Computed values

## antifluorite Li2Se [No. 225]
PET-OMAD-S (machine-learned potential) results
polycrystalline shear modulus in the Voigt-Reuss-Hill approximation: 23.86 GPa
VRH-averaged elastic modulus E: 57.94 GPa
elastic modulus C11: 63.38 GPa
elastic modulus C12: 18.98 GPa
elastic modulus C44: 25.03 GPa
highest Γ-point phonon frequency of the simulation cell: 445.6 cm-1

## magnesium sulfide (MgS) [No. 186]
PBEsol results
polycrystalline shear modulus in the Voigt-Reuss-Hill approximation: 18.13 GPa
VRH-averaged elastic modulus E: 49.29 GPa
elastic modulus C11: 84.81 GPa
elastic modulus C12: 50.35 GPa
elastic modulus C13: 41.60 GPa

## Ag2BrCl [No. 123]
optB88-vdW results
polycrystalline shear modulus in the Voigt-Reuss-Hill approximation: 8.52 GPa
VRH-averaged elastic modulus E: 24.00 GPa
AgCl–AgBr mixing energy (Fm-3m endmembers as reference): 7.354 meV per atom
Voigt-Reuss-Hill Poisson ratio ν_VRH: 0.409
aggregate compressional wave velocity VP: 3.079 km s⁻¹
isotropic aggregate VS: 1.207 km s⁻¹

## rock-salt LiH
PET-OMAD-S (machine-learned potential) results
polycrystalline shear modulus in the Voigt-Reuss-Hill approximation: 37.60 GPa
VRH-averaged elastic modulus E: 84.45 GPa
elastic modulus C11: 87.02 GPa
elastic modulus C12: 12.49 GPa
elastic modulus C44: 37.83 GPa
highest Γ-point phonon frequency of the simulation cell: 986.3 cm-1
experiment: shear modulus 35 GPa (polycrystal, 298 K, 7Li isotope, ultrasound), Young's modulus 76 GPa (polycrystal, 298 K, 7Li isotope, ultrasound), C11 67.2 GPa (298 K, adiabatic, 7Li isotope), C12 14.76 GPa (single crystal, 298 K, natural Li isotopes, adiabatic), C44 42.4 GPa (single crystal, ultrasonic sound velocity)

## half-Heusler ZrNiSn [F-43m]
PBEsol results
polycrystalline shear modulus in the Voigt-Reuss-Hill approximation: 79.51 GPa
VRH-averaged elastic modulus E: 199.3 GPa
elastic modulus C11: 257.6 GPa
elastic modulus C12: 72.98 GPa
elastic modulus C44: 71.95 GPa
experiment: shear modulus 75.1 GPa (half-Heusler, isotropic polycrystal, printed as c44, RUS), Young's modulus 241.1 GPa (half-Heusler, polycrystal, hot-pressed, nanoindentation)

## intermetallic Y2ZnCu [No. 225]
PBEsol results
polycrystalline shear modulus in the Voigt-Reuss-Hill approximation: 34.35 GPa
VRH-averaged elastic modulus E: 88.86 GPa
highest Γ-point phonon frequency of the simulation cell: 161.7 cm-1
YZn–YCu mixing energy (Pm-3m endmembers as reference): 10.98 meV per atom
Voigt-Reuss-Hill Poisson ratio ν_VRH: 0.293
aggregate compressional wave velocity VP: 4.398 km s⁻¹

## rock-salt CaSe
PBEsol results
polycrystalline shear modulus in the Voigt-Reuss-Hill approximation: 34.61 GPa
VRH-averaged elastic modulus E: 84.99 GPa
elastic modulus C11: 118.3 GPa
elastic modulus C12: 18.86 GPa
elastic modulus C44: 27.07 GPa

## beta-cristobalite SiO2 [No. 122], (001) plane strained biaxially by -3%
PBEsol results
polycrystalline shear modulus in the Voigt-Reuss-Hill approximation: 29.69 GPa
VRH-averaged elastic modulus E: 64.59 GPa
elastic modulus C11: 78.41 GPa
elastic modulus C12: -32.30 GPa
elastic modulus C13: 19.26 GPa
experiment: unstrained SiO2 (amorphous, fused silica): Young's modulus 72 GPa (fibre); unstrained SiO2 (amorphous, vitreous): shear modulus 31 GPa (298 K)

## zinc-blende CdS [No. 216]
PBEsol results
polycrystalline shear modulus in the Voigt-Reuss-Hill approximation: 17.50 GPa
VRH-averaged elastic modulus E: 47.94 GPa
elastic modulus C11: 74.32 GPa
elastic modulus C12: 55.06 GPa
elastic modulus C44: 26.08 GPa
experiment: CdS (hexagonal, P63mc): shear modulus 15 GPa (polycrystal, 293 K), Young's modulus 42 GPa (293 K, polycrystal average from single-crystal data)

## intermetallic Ru3Rh [No. 187]
PET-OMat-S (machine-learned potential) results
polycrystalline shear modulus in the Voigt-Reuss-Hill approximation: 153.9 GPa
VRH-averaged elastic modulus E: 390.6 GPa
elastic modulus C11: 508.6 GPa
elastic modulus C12: 169.8 GPa
elastic modulus C13: 156.8 GPa
elastic modulus C33: 555.5 GPa

## indium scandium nitride (In2ScN3) [No. 164]
MACE-MPA-0 (machine-learned potential) results
polycrystalline shear modulus in the Voigt-Reuss-Hill approximation: 94.07 GPa
VRH-averaged elastic modulus E: 236.6 GPa
elastic modulus C11: 311.1 GPa
elastic modulus C12: 106.6 GPa
elastic modulus C13: 77.60 GPa
elastic modulus C33: 319.3 GPa

## lanthanum lutetium sulfide (La3LuS4) [No. 221]
PET-OMat-S (machine-learned potential) results
polycrystalline shear modulus in the Voigt-Reuss-Hill approximation: 29.23 GPa
VRH-averaged elastic modulus E: 78.19 GPa
highest Γ-point phonon frequency of the simulation cell: 275.4 cm-1
LaS–LuS mixing energy (Fm-3m endmembers as reference): 65.86 meV per atom
Voigt-Reuss-Hill Poisson ratio ν_VRH: 0.337
aggregate compressional wave velocity VP: 4.381 km s⁻¹

## Ca2MgC3N6 [No. 12]
PET-OMAD-S (machine-learned potential) results
polycrystalline shear modulus in the Voigt-Reuss-Hill approximation: 22.64 GPa
VRH-averaged elastic modulus E: 61.97 GPa
highest Γ-point phonon frequency of the simulation cell: 2069 cm-1
CaCN2–MgCN2 mixing energy (R-3m endmembers as reference): 9.446 meV per atom
Voigt-Reuss-Hill Poisson ratio ν_VRH: 0.368
aggregate compressional wave velocity VP: 6.745 km s⁻¹

## sodium indium selenide (NaInSe2) [No. 166]
PBEsol results
polycrystalline shear modulus in the Voigt-Reuss-Hill approximation: 25.40 GPa
VRH-averaged elastic modulus E: 63.48 GPa
elastic modulus C11: 89.00 GPa
elastic modulus C12: 29.84 GPa
elastic modulus C13: 22.39 GPa

## zinc-blende ZnSe [F-43m]
PBEsol results
polycrystalline shear modulus in the Voigt-Reuss-Hill approximation: 28.73 GPa
VRH-averaged elastic modulus E: 75.31 GPa
elastic modulus C11: 90.03 GPa
elastic modulus C12: 54.46 GPa
elastic modulus C44: 39.62 GPa
Voigt-Reuss-Hill Poisson ratio ν_VRH: 0.311
experiment: shear modulus 29.1 GPa, Young's modulus 70.3 GPa, C11 81 GPa (cubic, 293 K), C12 48.8 GPa (298 K), C44 39.2 GPa (zinc blende), Poisson's ratio 0.28 (zinc blende)

## tin silicide (Sn3Si5) [No. 215]
PET-OMAD-S (machine-learned potential) results
polycrystalline shear modulus in the Voigt-Reuss-Hill approximation: 31.07 GPa
VRH-averaged elastic modulus E: 80.25 GPa
highest Γ-point phonon frequency of the simulation cell: 418.1 cm-1
mixing enthalpy (reference states: Sn and Si, both in space group Fd-3m): 131.4 meV per atom
Voigt-Reuss-Hill Poisson ratio ν_VRH: 0.291
Vickers hardness (empirical model): 4.692 GPa

## InGaNAs [No. 160]
PET-OMat-S (machine-learned potential) results
polycrystalline shear modulus in the Voigt-Reuss-Hill approximation: 14.72 GPa
VRH-averaged elastic modulus E: 41.13 GPa
elastic modulus C11: 70.55 GPa
elastic modulus C12: 53.37 GPa
elastic modulus C13: 61.61 GPa
elastic modulus C33: 143.5 GPa

## Sc4AsP3 [Pm-3m]
PBEsol results
polycrystalline shear modulus in the Voigt-Reuss-Hill approximation: 64.17 GPa
VRH-averaged elastic modulus E: 159.0 GPa
highest Γ-point phonon frequency of the simulation cell: 311.6 cm-1
ScAs–ScP mixing energy (Fm-3m endmembers as reference): 9.267 meV per atom
Voigt-Reuss-Hill Poisson ratio ν_VRH: 0.238
aggregate compressional wave velocity VP: 6.923 km s⁻¹

## Al3N2P [P3m1]
PET-MAD-S 1.6 (machine-learned potential) results
polycrystalline shear modulus in the Voigt-Reuss-Hill approximation: 75.63 GPa
VRH-averaged elastic modulus E: 193.4 GPa
elastic modulus C11: 238.1 GPa
elastic modulus C12: 79.00 GPa
elastic modulus C13: 88.06 GPa
elastic modulus C33: 341.6 GPa

## intermetallic Ta3V [No. 225]
PET-OMAD-S (machine-learned potential) results
polycrystalline shear modulus in the Voigt-Reuss-Hill approximation: 23.07 GPa
VRH-averaged elastic modulus E: 66.25 GPa
highest Γ-point phonon frequency of the simulation cell: 200.8 cm-1
mixing enthalpy (reference states: V and Ta, both in space group Im-3m): 44.07 meV per atom
Voigt-Reuss-Hill Poisson ratio ν_VRH: 0.436
aggregate compressional wave velocity VP: 3.686 km s⁻¹

## In2SbAs [No. 115]
PET-OMAD-S (machine-learned potential) results
polycrystalline shear modulus in the Voigt-Reuss-Hill approximation: 21.58 GPa
VRH-averaged elastic modulus E: 55.80 GPa
highest Γ-point phonon frequency of the simulation cell: 198.5 cm-1
InAs–InSb mixing energy (F-43m endmembers as reference): 17.36 meV per atom
Voigt-Reuss-Hill Poisson ratio ν_VRH: 0.293
aggregate compressional wave velocity VP: 3.614 km s⁻¹

## barium aluminum silicide (BaAlSi) [No. 187]
PET-OMAD-S (machine-learned potential) results
polycrystalline shear modulus in the Voigt-Reuss-Hill approximation: 35.51 GPa
VRH-averaged elastic modulus E: 84.92 GPa
elastic modulus C11: 108.4 GPa
elastic modulus C12: 30.58 GPa
elastic modulus C13: 21.58 GPa
elastic modulus C33: 67.76 GPa

## diamond cubic Sn
PBEsol results
polycrystalline shear modulus in the Voigt-Reuss-Hill approximation: 22.06 GPa
VRH-averaged elastic modulus E: 56.31 GPa
elastic modulus C11: 62.39 GPa
elastic modulus C12: 31.73 GPa
elastic modulus C44: 28.15 GPa
Voigt-Reuss-Hill Poisson ratio ν_VRH: 0.276
experiment: C11 69 GPa (semiconducting form), C12 29 GPa (diamond), C44 32 GPa (inelastic neutron scattering data); Sn (I41/amd): shear modulus 21 GPa, Young's modulus 50 GPa (293 K, annealed); Sn (beta (white tin), I41/amd): Poisson's ratio 0.33

## 2H-LiNbS2 [P63/mmc]
PBEsol results
polycrystalline shear modulus in the Voigt-Reuss-Hill approximation: 62.97 GPa
VRH-averaged elastic modulus E: 152.6 GPa
elastic modulus C11: 204.6 GPa
elastic modulus C12: 54.07 GPa
elastic modulus C13: 40.00 GPa